Computed values

## VSe2 (space group No. 164), 2D slab, 4 layers
r2SCAN results
remark: doubtful
work function: 5.1 eV
lab value: VSe2 (P-3m1): work function = 5 eV (film, 1 layer, 300 K, synchrotron photoemission)

## 1T-NbS2, neutral V_{Nb} center, under +1% of biaxial strain in the (0001) plane, 27-atom cell
r2SCAN+rVV10 results
density of states within about 0.4 eV of the Fermi level: 0.361 states/eV per atom